DFT results

Ga-Zn compound GaZn in P6̄m2 by DFT-PBE (remark: doubtful: it relaxed to a cell whose proportions differ from the given one's by over 8%) => atomic volume 17.3 Å³ per atom
indium aluminum arsenide In₂AlAs₃ in I4̄m2 by PBE+D3(BJ) => atomic volume 26.7 Å³ per atom
tin cadmium sulfide SnCdS₂ in P4/mmm, +2% axial strain in the [100] direction by PET-OMAD-S (machine-learned potential) => atomic volume 21.6 Å³ per atom
scandium gallium oxide ScGa₃O₆ in Cm, +3% isotropic strain within the (001) plane by PET-OMAD-S (machine-learned potential) => atomic volume 10.9 Å³ per atom
Ru-Pt-Ag compound Ru₅Pt₃Ag₂ in Cmmm, -3% axial strain in the [100] direction by CHGNet 0.3.0 (machine-learned potential) => atomic volume 15.3 Å³ per atom
KO4Cl in F-43m by DFT-PBE => atomic volume 18.5 Å³ per atom; vs measured: volume 17.37 Å³/atom (diffraction)
Nb₂W₃C₂N₃ in Pm, +1% isotropic strain within the (010) plane by DFT (LDA) => atomic volume 10.4 Å³ per atom
α-quartz SiO₂ in P3₁21, +1.2% isotropic strain within the (0001) plane by PW91 => atomic volume 13.1 Å³ per atom; vs measured: unstrained SiO2 (P3121): volume 12.58 Å³/atom (diffraction)